cubic Pt<sub>2</sub>Li (Fd-3m), wavelength: 633, thickness: 10
functional: PBEsol, for the best-conducting or the mean polarisation
remark: above a zero of ε1 at 1.17 eV that is too damped to count
ħω_p of the lowest plasmon (most conductive polarisation or polarisation average): 14.80 eV

Ca2Mg2Cd (I4/mmm), wavelength: 532, thickness: 10
functional: PBEsol
CIELAB chroma: 7
solar absorptance of a flat surface: 24 %
visible light transmittance of a film 10 nm thick: 43 %
photon-energy span of the hyperbolic band: 0.00 eV
reflectivity difference ΔR between polarisations at λ = 532 nm: 2 points

trigonal HfBF (P-3m1)
functional: r2SCAN+rVV10
solar absorptance of a flat surface: 49 %
Q<sub>LSP</sub> (−ε′/ε″) at 633 nm: 0.00
spectral reflectance at 633 nm: 53 %
reflectivity difference ΔR between polarisations at λ = 633 nm: 31 points

monoclinic NbLi<sub>2</sub>OCl<sub>4</sub> (C2/m)
functional: r2SCAN, of the electrons alone
optical birefringence: 0.360
index of refraction: 2.003

trigonal AlSrGeH (P3m1)
functional: r2SCAN+rVV10
D<sub>calc</sub>: 4.08 g/cm³
decomposition energy ΔE<sub>d</sub> (compound minus competing phases): -63 meV atom⁻¹
cohesive energy of the solid: 3.65 eV per atom

rhombohedral PbHfO<sub>3</sub> (lead hafnium oxide) (R3c)
functional: HSE06
calculated direct band gap: 4.18 eV
D<sub>calc</sub>: 9.98 g/cm³
decomposition energy ΔE<sub>d</sub> (compound minus competing phases): 31 meV atom⁻¹
measured: PbHfO3 (perovskite, Pbam): band gap 3.4 eV (optical measurement)

triclinic Sr<sub>2</sub>Ba<sub>3</sub>Ge<sub>3</sub> (P1)
functional: r2SCAN
volume per atom: 36 A^3/atom

cryolite-type sodium hexafluoroscandate
functional: r2SCAN, of the electrons alone, at long wavelengths
index of refraction: 1.409
optical birefringence: 0.008
measured: refractive index 1.368 (β, at 589 nm, in the basal plane)

rhombohedral Ba<sub>2</sub>SbI (R-3m)
functional: r2SCAN+rVV10
net magnetization: 0.0 μ_B/atom

monoclinic Cu<sub>2</sub>SbAsS<sub>4</sub> (P2<sub>1</sub>/c)
functional: r2SCAN
D<sub>calc</sub>: 4.68 g/cm³
decomposition energy ΔE<sub>d</sub> (compound minus competing phases): 35 meV atom⁻¹
cohesive energy of the solid: 3.39 eV per atom

tetragonal SnEu<sub>2</sub>F<sub>6</sub> (I4/mmm)
functional: r2SCAN+rVV10
D<sub>calc</sub>: 6.15 g/cm³
cohesive energy of the solid: 5.04 eV per atom
DOS(E<sub>F</sub>): 0.37 per eV per atom

trigonal TlLi<sub>3</sub>P (P-3m1)
functional: r2SCAN
net magnetization: 0.0 μ_B/atom

antifluorite dilithium telluride (Fm-3m), carriers: holes
functional: a thermal average over PBEsol's bands (fitted to HSE06's, with spin-orbit coupling)
hole transport effective mass m*<sub>σ</sub> from HSE06 bands: 0.697 mₑ

tetragonal BeRh<sub>2</sub>P<sub>2</sub> (P4<sub>2</sub>/nmc)
functional: r2SCAN
net magnetization: 0.0 μ_B/atom

orthorhombic TiBF (Cmcm)
functional: r2SCAN+rVV10
net magnetization: 0.0 μ_B/atom

rhombohedral Bi<sub>2</sub>Y<sub>3</sub>NaTe<sub>2</sub> (R-3m)
functional: phonons alone in PBEsol, at 300 K
electron mean free path λ (300 K): 16.5 nm